{"compound": "trigonal Fe3O14SbSi2Sr3", "space_group": "P321", "system": "Mn at the Fe position (Mn_{Fe}), 1 of 6 replaced", "method": "HSE06", "remark": "not the ground state", "theoretical largest energy gap near the Fermi level [eV]": 3.180, "theoretical energy gap between occupied and unoccupied states [eV]": 3.180, "total magnetization of the cell [μ_B]": 29, "maximum atom-resolved spin moment [μ_B]": 4.043}
{"compound": "orthorhombic Ag2GeS3", "space_group": "Cmc21", "system": "Re at the Ge position (Re_{Ge}), 16.7% Re substitution", "experiment": "Ag2GeS3 (Cmc21): optical gap = 2.04 eV (extrapolated as for an indirect gap, at an unstated temperature, by diffuse reflectance, on a polycrystalline sample)", "method": "HSE06", "theoretical largest energy gap near the Fermi level [eV]": 0.981, "theoretical energy gap between occupied and unoccupied states [eV]": 0.981, "total magnetization of the cell [μ_B]": 1, "maximum atom-resolved spin moment [μ_B]": 0.535}
{"compound": "rhombohedral silver(I) chloride", "space_group": "R3m", "system": "Br at the Cl position (Br_{Cl}) (site 2 of 3), 1 of 12 replaced", "experiment": "undoped AgCl (phase not stated): band gap = 3.2 eV (50 K)", "method": "DSH", "theoretical largest energy gap near the Fermi level [eV]": 4.300, "theoretical energy gap between occupied and unoccupied states [eV]": 4.300}
{"compound": "trigonal Ga2MgO6Sn", "space_group": "P-3m1", "system": "neutral Mg-on-Ga antisite (Mg_{Ga}), 40 atoms/cell", "method": "r2SCAN", "theoretical largest energy gap near the Fermi level [eV]": 1.378, "theoretical energy gap between occupied and unoccupied states [eV]": 0.000}